DFT results

* TiMoN2 (space group P63/mmc): DFT-r2SCAN computed band gap 0.00 eV
* OsAs2 (space group #58), using the FeAs2 cell parameters: DFT-HSE06 computed band gap 1.42 eV [observed: OsAs2 (Pnnm): optical gap = 0.9 eV (at 300 K, by optical reflection, on a polycrystal)]
* antifluorite Rb2S, [001] axis strained uniaxially by +0.75%: PW91 computed band gap 2.06 eV
* cubic BAs (space group F-43m), +1.2% biaxial strain in the (001) plane: GFN1-xTB (tight binding) computed band gap 1.08 eV [observed: unstrained BAs (cubic (zinc blende), F-43m): band gap = 1.82 eV (single crystal, 300 K, UV-visible absorption)]
* beta-Li3N, [1-100] axis strained uniaxially by -1.5%: PBE+D4 computed band gap 1.24 eV [observed: unstrained Li3N (P6/mmm): band gap = 2.2 eV (300 K)]
* zinc-blende AlAs (space group F-43m), +3% uniaxial strain along [110], other dimensions held: GW (G₀W₀@PBE) computed band gap 1.91 eV [observed: unstrained AlAs (zincblende, F-43m): band gap = 2.13 eV (300 K)]
* CdSe (space group #194): revTPSS (remark: doubtful: the gap is so narrow that the bands may be crossed or inverted) computed band gap 0.14 eV [observed: CdSe (phase not stated): band gap = 1.74 eV (bulk, direct)]
* zinc-blende InP (space group F-43m), at 1 GPa: PBEsol+SOC computed band gap 0.62 eV [observed: InP (zincblende, F-43m) at ambient pressure: band gap = 1.34 eV (300 K, direct)]
* rock-salt TlBr (space group #225): GW (G₀W₀@PBE) computed band gap 3.09 eV [observed: TlBr (Pm-3m): band gap = 2.63 eV (single crystal, luminescence excitation spectra)]
* Rb2NaRhF6 (space group Fm-3m): DFT-HSE06 computed band gap 4.48 eV
* InB2N2P (space group #156): r²SCAN+SOC computed band gap 0.55 eV
* AgIr (space group #187), using the IrCu cell parameters: DFT-PBE computed band gap 0.00 eV